Calculated properties

According to DFT-PBEsol, an O dopant on a H site ($\mathrm{O_{H}}$) in ordered K$_{0.5}$Rb$_{0.5}$H [P4/mmm] (with 25% oxygen) has a lattice parameter a of 3.360 Å, a lattice parameter c of 6.812 Å, an average distance from the impurity site to the 14 nearest atoms of 3.109 Å and a ΔV/V (per-atom volumes) of -4.995 %.
At the PBE+D3(BJ) level, a neutral S-on-Se antisite (site 2 of 2) in In3GaSe2S2 [P3m1] (32-atom cell, from the pure elements) shows a defect formation enthalpy ΔH$_{f}$ of -0.29 eV.
At the DFT-PBE level, strontium [Fm-3m] shows a V/N of 54.7 Å^3/atom. Experiment gives it a volume of 56.32 Å³/atom (diffraction).
At the revPBE level, WSi3C4 [P-43m] shows a density of states within about 0.4 eV of the Fermi energy of 0.522 states/eV per atom and an energy relative to the composition-weighted average of SiC and WC in their F-43m forms of 327.0 meV per atom.